DFT results

formula; symmetry; case; functional; result; experimental value
H2CoO2; -; sheet, spins up-up-down; rev-vdW-DF2; net magnetic moment μ 0.19 Bohr magnetons per atom; -
Zr2PtNi; P21/m; -; MACE-MPA-0 (machine-learned potential); ΔE_f -0.77 eV per atom; -
Tl2SnF2Cl4; C2/m; +2% biaxial strain in the (001) plane, other dimensions held; vdW-DF-cx; conduction-band effective mass 0.92 m_0; -
Bi2LaIn2Ag; P-3m1; -; DFT (PBEsol); ΔE_f -0.22 eV per atom; -
CrNiF6; R-3; -; r2SCAN meta-GGA; net magnetic moment μ 0.00 Bohr magnetons per atom; -
YCa2SbO6; Fm-3m; -; GW (G0W0@r2SCAN); "lowest photon energy hν with α ≥ 10 μm⁻¹ 6.578 eV; 589 nm reflectivity 9.000 %; index of refraction at 589 nm 1.857; k at 589 nm 0.000; index of refraction at 193 nm 2.504; k at 193 nm 0.095"; -
niobium; Fd-3m; -; revTPSS; volume 18.4 Å^3/atom; Nb (Im-3m): volume = 18.07 Å³/atom (diffraction)
RuRb3H6; Fm-3m; at 3 GPa; PBEsol+SOC; "maximum local spin moment 0.863 μ_B; largest magnitude of the atomic orbital moment μ_L 0.257 μ_B"; -
Tl6Co5Mn; Cmmm; +2% biaxial strain in the (001) plane, other dimensions held; r2SCAN meta-GGA; net magnetic moment μ 0.98 Bohr magnetons per atom; -
Ta2Se; P4/nmm; -; DFT-LDA; density of electronic states g(E) within roughly 0.2 eV on either side of the Fermi level 0.652 states/eV per atom; -
Pt4Pd; C2/m; at 4 GPa; LAK; density of electronic states g(E) within roughly 0.2 eV on either side of the Fermi level 1.737 states/eV per atom; -
W2NbAl5; I4/mmm; -; DFT-LDA; ΔE_f -0.13 eV per atom; -